Computed values

With r2SCAN+U, we obtain for Li₂MnNiO₄ [P2/m] a cell volume per atom of 8.6 Å³/atom.
With r2SCAN+rVV10, we obtain for Cs2SrCl4 [I4/mmm] a cell volume per atom of 31.4 Å³/atom.
Calculations on BaSn₂Zn₂ [P4/nmm] with r2SCAN meta-GGA yield a cell volume per atom of 25.6 Å³/atom. When BaSn2Zn2 (P4/nmm) is measured, the volume is 24.92 Å³/atom (diffraction).
With r2SCAN meta-GGA, we obtain for AsCu₂Li₄Sb [P4̄m2] a cell volume per atom of 14.3 Å³/atom.
Calculations on Ba₃GeHN₃ [P6̄m2] with HSE06 hybrid DFT yield a cell volume per atom of 19.2 Å³/atom.
Calculations on NaBa3Bi4O12 [Im-3m] with r2SCAN meta-GGA yield a cell volume per atom of 16.1 Å³/atom.
Calculations on rock-salt LuBi [Fm-3m] with r2SCAN meta-GGA yield a cell volume per atom of 29.8 Å³/atom.
With r2SCAN meta-GGA, we obtain for C₄MoTi₃ [R3̄m] a cell volume per atom of 10.2 Å³/atom.
Calculations on InPdSr [Pnma] with r2SCAN meta-GGA yield a cell volume per atom of 24.9 Å³/atom.
Calculations on Br₂I₂SeSn₃ [P3̄m1] with r2SCAN+rVV10 yield a cell volume per atom of 34.4 Å³/atom.
With vdW-DF3-opt2, we obtain for In₃MoNbS₄ [P3m1] a cell volume per atom of 21.2 Å³/atom.
Calculations on Li₄N₆Sr₃Ti₂ [C2/m] with r2SCAN meta-GGA yield a cell volume per atom of 13.7 Å³/atom.
With r2SCAN+rVV10, we obtain for CaCl₂HgO [P2₁/m] a cell volume per atom of 22.7 Å³/atom.
With r2SCAN meta-GGA, we obtain for In₂Sr [Imma] a cell volume per atom of 29.9 Å³/atom.
With optB86b-vdW, we obtain for HgIn2Te2Cl4 [P2/m] a cell volume per atom of 31.2 Å³/atom.
With r2SCAN meta-GGA, we obtain for B₂RuY [Pnma] a cell volume per atom of 12.4 Å³/atom.